Computed values

Nb3Sn, (111) film, about 7 Å thick by PBE -> E_vac − EF 4.77 eV
KYF2I2 [R3m], sheet, 3 layers by HSE06 (remark: doubtful) -> E_vac − EF 7.15 eV
WTiO4(100) [Pmma, #51], 3.9 Å thick film by LDA -> E_vac − EF 4.91 eV
YNbSe6, sheet by PBE (remark: doubtful) -> E_vac − EF 5.55 eV
ZrSn2(010) [Fddd, #70], 7.3 Å thick film by PBE -> E_vac − EF 4.32 eV
HfTaSi(010) [Amm2, #38], 3.5 Å thick film by PBE -> E_vac − EF 3.84 eV
Pb3Sn, (0001) film, about 11 Å thick, with Cu for the outermost Pb by PBEsol -> E_vac − EF 4.51 eV
MnP-type NiGe(010), 8.6 Å thick film by LDA -> E_vac − EF 4.76 eV
LaNi2Si2, (100) film, about 8 Å thick (on the ordered crystal's own axes), with Y for the outermost La by PBE -> E_vac − EF 4.03 eV
FeMn(101) [P4/mmm, #123], 4.0 Å thick film by LDA (remark: doubtful) -> E_vac − EF 5.10 eV
NbSSe [P63mc], sheet, 2 layers by PBE+rVV10L (remark: doubtful) -> E_vac − EF 5.67 eV
RuCuAl4(11-20) [R-3m, #166], 6.2 Å thick film by revPBE -> E_vac − EF 4.06 eV
CaZn3O4(010) [Amm2, #38], 7.8 Å thick film by WC (remark: doubtful: the cell's symmetry or starting geometry may have kept it from a lower structure) -> E_vac − EF 4.99 eV
IrNiSi2(010) [Pmc21, #26], 17.9 Å thick film by PBE -> E_vac − EF 4.67 eV
Au(111) [Fm-3m, #225], 7.1 Å thick film by revPBE+D3(BJ) -> E_vac − EF 5.11 eV; vs lab value: work function = 5.6 eV (fcc, (111) face, photoyield)
Pt3Au [C2/c], (001) surface, 4.6 Å film by PBEsol -> E_vac − EF 5.79 eV